triclinic CuF6Sn [P-1]
functional: DFT-r2SCAN
V/N: 13.1 Å³ per atom
lab value: volume = 13.44 Å³/atom (diffraction)

rhombohedral Cl6OsPb [R-3]
functional: r2SCAN+rVV10
V/N: 25.2 Å³ per atom

rhombohedral Fe2K2O5Pd [R32]
functional: DFT-r2SCAN
V/N: 15.4 Å³ per atom

tetragonal CrGaMgO4 [P-4m2]
functional: r2SCAN+U
V/N: 10.4 Å³ per atom

monoclinic CCl2OPt [P2_1/c]
functional: r2SCAN+D4
V/N: 23.6 Å³ per atom
lab value: CCl2OPt (P42/m): volume = 22.04 Å³/atom (diffraction)

KBa [P-6m2]
functional: DFT-PBE
V/N: 68.8 Å³ per atom

orthorhombic HO2Tm [Pmn2_1]
functional: optB86b-vdW
V/N: 11.0 Å³ per atom

tetragonal Au4In4Tl [I422]
functional: DFT-r2SCAN
V/N: 26.0 Å³ per atom

ScNbAl4 [F-43m]
functional: DFT-r2SCAN
V/N: 16.7 Å³ per atom

triclinic AlB2NiO6 [P-1]
functional: r2SCAN+U
V/N: 8.2 Å³ per atom

hexagonal AgBiCa [P6_3mc]
functional: r2SCAN+rVV10
V/N: 26.1 Å³ per atom

tetragonal AsGaSc4 [I422]
functional: DFT-r2SCAN
V/N: 21.0 Å³ per atom